Calculated properties

Within PBE, chrysoberyl (BeAl2O4) is found to have an elastic constant C33 of 482 GPa, an elastic constant C44 of 134 GPa and an elastic constant C66 of 130 GPa.
modified-fluorite RuO2 was studied in AM05, where its elastic constant C33 equals 502 GPa, its elastic constant C44 equals 173 GPa and its elastic constant C66 equals 173 GPa. When RuO2 (Pa-3) is measured, the C44 is 144 GPa (Brillouin scattering).